[DFT-r2SCAN] Zn6CdO7 (R3m): unit-cell edge length a = 3.253 Å, lattice parameter c = 56.60 Å, crystal density = 5.922 g/cm^3, average distance from each atom to its closest neighbor = 1.975 Å
[DFT-HSE06] CN (Pnnm): unit-cell edge length a = 3.912 Å, b = 5.262 Å, lattice parameter c = 2.357 Å, crystal density = 3.562 g/cm^3, average distance from each atom to its closest neighbor = 1.422 Å, shortest C–neighbor distance in the first coordination shell = 1.422 Å; vs experiment: a = 3.935 Å (single crystal, synchrotron single-crystal XRD, on the paper's own axes)